DFT results

compound	symmetry	system	theory	remark	atomic volume [A^3/atom]	measured
LaH<sub>3</sub>O<sub>3</sub>	P6<sub>3</sub>	-	GGA-PBE	doubtful	10.5	-
Ga6P4SbAs	Cm	-	GFN1-xTB (tight binding)	-	23.6	-
Sr<sub>2</sub>CaTi<sub>3</sub>O<sub>9</sub>	P4/mmm	under 6 GPa	rigid-ion Morse (force field)	-	11.5	-
B<sub>2</sub>NSb	P3m1	-	LDA	-	13.5	-
HfPtSe<sub>4</sub>	P2/m	-	LDA	-	21.8	-
HfTi2	C2/m	+1.2% uniaxial strain along [001]	GGA-PBE	-	19.2	-
Sn<sub>2</sub>OF<sub>2</sub>	C2/m	-	rev-vdW-DF2	-	18.7	volume = 18.87 Å³/atom (diffraction)
rock-salt TiN	Fm-3m	-	LDA	-	9.1	volume = 9.49 Å³/atom (diffraction)
CdZnO<sub>2</sub>	Cm	-4.5% equibiaxial strain in (001)	GGA-PBE	-	14.0	-
zinc chloride (ZnCl<sub>2</sub>)	R-3m	-	LDA	-	19.6	ZnCl2 (P21/c): volume = 25.10 Å³/atom (diffraction)
L12 Fe3Ni	Pm-3m	-	r²SCAN	doubtful	11.6	-
tetragonal PTO	P4mm	uniaxial strain ∥ [100]: -1.5%	GGA-PBE	-	14.1	unstrained PbTiO3 (P4mm): volume = 12.62 Å³/atom (298 K, diffraction)
BaAgV<sub>2</sub>F<sub>11</sub>	I4/m	-	PBE+U	-	12.8	-
Ge<sub>2</sub>SbGaTe<sub>5</sub>	P3m1	P3m1 atomic arrangement with 40% mixed pairs	rev-vdW-DF2	-	28.6	-
niobium (Nb)	Im-3m	-	GFN1-xTB (tight binding)	-	19.1	volume = 18.07 Å³/atom (diffraction)
TaNb<sub>2</sub>P<sub>3</sub>	Fdd2	-	PET-OMAD-S (machine-learned potential)	-	15.5	-
SnSiO<sub>4</sub>	Cc	uniaxial strain ∥ [010]: +2.4%	GGA-PBEsol	-	17.2	-
Ti<sub>2</sub>TaCu<sub>3</sub>	P3m1	-	MS2	-	14.5	-
YSc<sub>6</sub>N<sub>7</sub>	C2/m	+1% equibiaxial strain in (010)	MACE-MPA-0+D3(BJ) (machine-learned potential)	-	11.9	-
VSTe	P3m1	-	rVV10	-	22.2	-
CdZnS<sub>2</sub>	P3m1	P3m1 atomic arrangement with 12% mixed pairs	r²SCAN	-	22.4	-
InGaAsSb	P3m1	+0.5% equibiaxial strain in (0001)	GGA-PBE	-	30.3	-
Sr2Mn2ZnBi3	I4mm	-	SevenNet-0 (machine-learned potential)	-	29.6	-
GaAl3O6	R-3	+1% uniaxial strain along [11-20]	GGA-PBE	-	9.1	-
BaAg<sub>2</sub>Se<sub>2</sub>	I4/mmm	+2% equibiaxial strain in (001)	PBE+D4	-	24.8	-
Cd<sub>2</sub>STe	R3m	uniaxial strain ∥ [1-100]: +1%	PET-MAD-S 1.6+D3(BJ) (machine-learned potential)	-	29.5	-
K2NiF4-type barium orthostannate	-	-1.2% equibiaxial strain in (001)	vdW-DF-C09	-	16.3	unstrained Ba2SnO4 (I4/mmm): volume = 16.17 Å³/atom (diffraction)
In<sub>2</sub>FeF<sub>4</sub>	I4/mmm	-	r2SCAN+rVV10	-	16.3	-
hafnium diselenide (HfSe<sub>2</sub>)	P2<sub>1</sub>/c	+2% equibiaxial strain in (100)	PET-OMAD-S (machine-learned potential)	-	22.6	-
WFeS₃Se	P3m1	at 1.5 gigapascals	rev-vdW-DF2	-	17.1	-
Na<sub>6</sub>CS	P-6m2	-	PET-MAD-S 1.6 (machine-learned potential)	-	21.0	-
GaAlAsP	Pmm2	at 4.5 GPa	GFN1-xTB (tight binding)	-	20.9	-